Crystal, Space group, System, Theory, Remark, Result, experimental value
GaAlP2, "R3m, No. 160", -, LDA, doubtful: it includes the strain energy of another functional's geometry, formation energy -0.5 eV/atom, -
LiAgFeNi3O8, "R3m, No. 160", -, PBE+U, -, "near-Fermi-level density of states (DOS, window half-width ≈ 0.4 eV) 0.430 states/eV per atom; spin polarization P close to the Fermi level 97.77 %; maximum site-projected spin moment 3.624 μ_B", -
Sb2Se, "P4/nmm, No. 129", -, PBE+D3(BJ), -, volumetric mass density 7.037 g/cc; mean nearest-neighbour (NN) spacing 2.936 angstrom; unit cell dimension a 3.596 angstrom; cell length c 11.77 angstrom; avg. 1NN shell distance (Sb site) 3.417 angstrom, -
CuPt-ordered Ga2PAs, "R3m, No. 160", "+3% uniaxial strain along [0001], other dimensions held", HSE06@PBE, -, calculated bandgap 1.1 eV, "unstrained Ga2PAs (alloy, F-43m): band gap = 2.0 eV (300 K)"
Ti3NiSi4, "Pm, No. 6", +1% uniaxial strain along [010], r²SCAN, -, "near-Fermi-level density of states (DOS, window half-width ≈ 0.2 eV) 0.516 states/eV per atom", -
GaSiN2, "P63/mmc, No. 194", -, rev-vdW-DF2, -, "near-Fermi-level density of states (DOS, window half-width ≈ 0.2 eV) 0.413 states/eV per atom", -
ZrTiS2Se2, "Pm, No. 6", +2.4% biaxial strain in the (100) plane, LDA, doubtful, "near-Fermi-level density of states (DOS, window half-width ≈ 0.2 eV) 0.115 states/eV per atom", -
BaHfGe2Cl, "Cc, No. 9", +2.4% uniaxial strain along [100], GGA-PBEsol, -, "near-Fermi-level density of states (DOS, window half-width ≈ 0.2 eV) 0.370 states/eV per atom; elastic strain energy 2.061 meV atom⁻¹; axial stress under uniaxial loading (tensile positive) 1.228 GPa", -
HfSSe, -, "2D sheet, on the lattice of PtSSe", GGA-PBE, -, valence band maximum below the vacuum level 5.7 eV, -
HgCdSe2, "P3m1, No. 156", at 1 GPa, rev-vdW-DF2, -, mean atomic volume 30 Å³/atom, -
SbBP2, "P3m1, No. 156", on the lattice of AlBP2, LDA (VWN), doubtful, ⟨vF⟩ 5.679 10⁵ m/s, -
FePt2Ni, "P4/mmm, No. 123", +0.75% shear strain between [100] and [001], EAM (force field), -, elastic strain energy 0.195 meV atom⁻¹; shear stress τ 0.654 GPa, -
neighborite (NaMgF3), -, +0.75% biaxial strain in the (001) plane, PET-OMat-S+D3(BJ) (machine-learned potential), -, elastic strain energy 0.601 meV atom⁻¹; mean biaxial stress (tension positive) 1.101 GPa, -
corundum-type V2O3, -, no spin, PBE+U, -, mean atomic volume 10 Å³/atom, V2O3 (R-3c): volume = 9.88 Å³/atom (diffraction)
C54 TiSi2, Fddd, +2% biaxial strain in the (001) plane, GGA-PBE, -, mean atomic volume 15 Å³/atom, unstrained TiSi2 (Fddd): volume = 14.14 Å³/atom (diffraction)
MoTaW2, "P4/mmm, No. 123", -, EAM (force field), -, isotropic shear modulus μ (Hill approximation) 122.8 GPa; Hill-averaged Young's modulus 319.2 GPa; elastic modulus C11 434.2 GPa; elastic modulus C12 177.7 GPa; elastic modulus C13 188.3 GPa; elastic modulus C33 408.5 GPa, -
ZrNiSi2, "Pmc21, No. 26", +1% biaxial strain in the (100) plane, MACE-MPA-0 (machine-learned potential), -, mean atomic volume 15 Å³/atom, -
Ta3VO10, Amm2, +4.5% shear strain between [001] and [100], GGA-PBE, -, calculated min. direct gap 1.985 eV, -
Pb2ZnS2Se, "P3m1, No. 156", -, PBE+U, -, mean atomic volume 24 Å³/atom, -
Cs2TaNbO6, "P4/mmm, No. 123", -, r²SCAN+rVV10, doubtful: it includes the strain energy of another functional's geometry, formation energy -2.7 eV/atom, -
TiSiC2, "P3m1, No. 156", -, GGA-PBE, without LO-TO splitting, highest phonon wavenumber at q = 0 (without LO–TO splitting) 835 1/cm, -
BaSrW2O6, Fm-3m, -, PET-OMat-S (machine-learned potential), without LO-TO splitting, highest phonon wavenumber at q = 0 (without LO–TO splitting) 606 1/cm, -
TaNi2, "I4/mmm, No. 139", at 10 GPa, PET-MAD-S 1.6 (machine-learned potential), -, mean atomic volume 12 Å³/atom, TaNi2 (I4/mmm) at ambient pressure: volume = 13.11 Å³/atom (diffraction)
AgO, "P42/mmc, No. 131", +0.75% biaxial strain in the (001) plane, r²SCAN, -, "near-Fermi-level density of states (DOS, window half-width ≈ 0.2 eV) 0.428 states/eV per atom; ⟨vF⟩ 3.642 10⁵ m/s; elastic strain energy 0.415 meV atom⁻¹; mean biaxial stress (tension positive) 0.830 GPa", -